First-principles data

Q: What does DFT (PBEsol) give for CrFeAs2 (space group Pmc21)?
A: The lattice constant a is 3.227 Å, the lattice constant b is 6.045 Å, the lattice constant c is 5.510 Å, the density is 7.961 g/cm³, the mean distance to the nearest neighbour is 2.347 Å and the shortest distance between two atoms is 2.317 Å.

Task: estimate the DFT-LDA result for the Al_Si defect (6-fold site) in Ge2SiN4 (space group R3m, #160) (1 in 4).
Answer: computed widest gap near the Fermi level 1.857 eV and computed gap between filled and empty levels 0.000 eV

Task: estimate the DFT (PBE) result for a 2D form of HfSSe (space group P3m1, #156) (3 layers).
Answer: mean electron effective mass 0.39 electron masses

Q: What does DFT (PBE) give for the neutral Li_i defect in BaSrHf2O6 (space group Cmmm, #65) (30-atom cell, from the pure elements)?
A: The formation energy is 2.53 eV.

Task: estimate the DFT (PBE) result for a (11-20)-oriented surface of AgCuBr2 (space group P3m1, #156) (4.2 Å film).
Answer: mean distance to the nearest neighbour 2.433 Å, distance between the film's outermost nuclei 2.751 Å and shortest distance between two atoms 2.366 Å

Task: estimate the PBE+D3(BJ) result for a 2D form of Sb4Se3Te3 (space group Pm, #6) (1 layer).
Answer: mean distance to the nearest neighbour 2.767 Å, height between the outermost atoms 12.04 Å, lattice constant a 4.097 Å and lattice constant b 11.38 Å

Measurements on C (Fd-3m) find a band gap of 5.4 eV (diamond, 0 K).
Task: estimate the HSE03 result for diamond (C).
Answer: computed band gap 5.07 eV

When bulk PdSi (B31, Pnma) is measured, the band gap is 0 eV (a metal, no gap).
Task: estimate the DFT-LDA result for the (100) surface of MnP-type PdSi (space group Pnma) (11.1 Å film).
Answer: computed band gap 0.00 eV

Task: estimate the DFT (PBEsol) result for a (100)-oriented surface of BAlN2 (space group Pmn21, #31) (9.9 Å film).
Answer: electron affinity 2.28 eV

When HgSe (F-43m) is measured, the ionisation energy is 5.8 eV (photoelectric threshold).
Q: What does PBE+D3(BJ) give for a (110)-oriented surface of zinc-blende HgSe (8.9 Å film)?
A: The ionization potential is 5.38 eV.

Experiment gives bulk SrSi2 (P4332) a band gap of 0.04 eV (polycrystal, electrical transport).
Q: What does DFT (r2SCAN) give for the (110) surface of beta-SrSi2 (space group I41/amd) (10.9 Å film)?
A: The computed band gap is 0.00 eV.

Task: estimate the DFT (PBE) result for Rh6PbGe (space group P-6m2, #187).
Answer: lattice constant a 5.632 Å and lattice constant c 4.454 Å